Calculated properties

Within HSE06, calcium carbonate (CaCO₃) (space group P1̄, triclinic) is found to have a calculated widest gap near the Fermi level of 6.826 eV and a calculated gap between filled and empty levels of 6.826 eV.
a (110)-oriented AuNb surface (space group P4/mmm, tetragonal) (12.0 Å thin film) was studied in PBEsol, where its density of states within about 0.2 eV of the Fermi level equals 0.949 states/eV per atom.
Within r²SCAN, Li at the Ag position in AgCaGaMg (space group F4̄3m, cubic) (1-in-8 replacement) is found to have a lattice constant a of 6.979 Å, a mean distance from the doped site to its 8 nearest neighbours of 3.056 Å and a change in volume per atom of 0.306 %.
Within PBEsol, a slab cut parallel to the (112̄0) plane of BRbS₂ (roughly 8 Å in thickness, outermost Rb sites occupied by Cs) is found to have an electron affinity of 1.3 eV.
Within r²SCAN, a neutral W vacancy (4-fold site) in potassium neodymium double tungstate (KNdW₂O₈) (space group C2/m, monoclinic) (periodic cell with 24 atoms) is found to have a net spin moment of the cell of 6 μB and a largest spin moment on one atom of 2.681 μB.
Within TM, a (111) slab of thallium chloroplatinate (Tl₂PtCl₆) (space group Fm3̄m, cubic) (22.4 Å thin film) (remark: doubtful: it includes the strain energy of another functional's geometry) is found to have a surface energy of 0.1 J/m2.
Within r²SCAN, a (101)-oriented Ag₄BaZn₄ surface (space group I4/m, tetragonal) (8.1 Å thin film) is found to have a calculated band gap of 0.0 eV.
AgLaSeTe (space group R3̄m, rhombohedral) was studied in PBEsol, where its volume equals 28 Å³/atom.
a (100)-oriented As₂CaY₂ surface (space group P4/mbm, tetragonal) (11.6 Å thin film) was studied in PBEsol, where its density of states within about 0.2 eV of the Fermi level equals 0.554 states/eV per atom.
Cs₂Ni₃S₄ (space group Fmmm, orthorhombic) was studied in HSE06, where its lattice constant a equals 5.935 Å, its lattice constant b equals 10.06 Å and its lattice constant c equals 15.18 Å. Experimentally, Cs2Ni3S4 (Fmmm) has a = 5.934 Å (on the paper's own axes).
Within HSE06, a neutral Al vacancy (site 3 of 5) in Al₅GaN₆ (space group Amm2, orthorhombic) (periodic cell with 48 atoms) (remark: doubtful: the moment doesn't fit the electron count, so bands are partly filled on this k-mesh) is found to have a calculated widest gap near the Fermi level of 3.222 eV, a calculated gap between filled and empty levels of 0.000 eV, a net spin moment of the cell of 2.75 μB and a largest spin moment on one atom of 0.400 μB.
CoCrMn₇ (space group Fmm2, orthorhombic) was studied in PBEsol, where its mean distance from Cr to its 12 nearest neighbours equals 2.472 Å.
a (101)-oriented CaMnSb₂ surface (space group P4/nmm, tetragonal) (11.9 Å thin film) was studied in optB86b-vdW (remark: not the ground state), where its magnetic moment equals 0.6 μB/atom.
Within PBEsol, a (001)-oriented MoO₆V₂ surface (space group P4₂/mnm, tetragonal) (4.1 Å thin film) is found to have a surface energy of 1.5 J/m2.
S at the O position (site 1 of 3) in CrFO₄Y (space group C2/m, monoclinic) (1-in-16 replacement) was studied in HISS, where its calculated widest gap near the Fermi level equals 3.265 eV and its calculated gap between filled and empty levels equals 3.265 eV.
Within r²SCAN, a (10-10) film of MgIn2As2 (about 10 Å thick (on the ordered crystal's own axes), with Ga for the outermost In) is found to have a work function of 5.3 eV.